Calculations on Br2CoF2K2 (C2/m) (-1% biaxial strain in the (001) plane) with HSE06 yield a magnetic moment of 0.43 Bohr magnetons per atom.
In the lab, FeB (Pnma) shows a saturation moment per atom of 0.549 μB (powder, magnetometry). With AM05, we obtain for iron monoboride (Cmcm) a magnetic moment of 0.55 Bohr magnetons per atom.
With PBEsol, we obtain for inverse Heusler Mn2RuSn (F-43m) (remark: doubtful) a magnetic moment of 0.50 Bohr magnetons per atom.
Calculations on manganese aluminum (P4/mmm) (at 5 GPa) with WC yield a magnetic moment of 0.90 Bohr magnetons per atom.
With WC, we obtain for Nb2Mn (I4/mcm) a magnetic moment of 0.26 Bohr magnetons per atom.
Calculations on AlB2-type chromium diboride (+1.5% shear strain between [1-100] and [11-20]) with LAK yield a magnetic moment of 0.72 Bohr magnetons per atom.
Calculations on Al2Co3Cu (P4mm) (+1.5% biaxial strain in the (001) plane) with OFR2 yield a magnetic moment of 0.45 Bohr magnetons per atom.
With HSE06, we obtain for D022 Pd3V (I4/mmm) (+2% biaxial strain in the (001) plane) (remark: doubtful: the cells may be in different spin or electronic states, so their differences needn't come from the stated change) a magnetic moment of 0.65 Bohr magnetons per atom.
With PBEsol, we obtain for AgBr4CoCu (I-4) (+3% uniaxial strain along [110]) a magnetic moment of 0.43 Bohr magnetons per atom.
With HSE06, we obtain for Sm2ZnAl (P4/mmm) (on the lattice of Sm2ZnIn) (remark: doubtful: a control may not isolate what it is meant to, or may not be quite as described) a magnetic moment of 2.82 Bohr magnetons per atom.
Calculations on CoPd7 (Fm-3m) with LDA (VWN) (remark: doubtful) yield a magnetic moment of 0.52 Bohr magnetons per atom.
With r2SCAN+D3(BJ), we obtain for AlBiLaO6Ru (R3) (at 3 GPa) a magnetic moment of 0.10 Bohr magnetons per atom.
With r2SCAN+rVV10, we obtain for AsBaO6Ru (P312) (remark: not the ground state) a magnetic moment of 0.33 Bohr magnetons per atom.
Calculations on Ca3Mn2O5 (Immm) with LDA+SOC yield a magnetic moment of 0.65 Bohr magnetons per atom.
Calculations on Cu2NiO2 (P-3m1) with EV93 yield a magnetic moment of 0.25 Bohr magnetons per atom.
Calculations on VPt2Al (Fm-3m) with r²SCAN yield a magnetic moment of 0.59 Bohr magnetons per atom.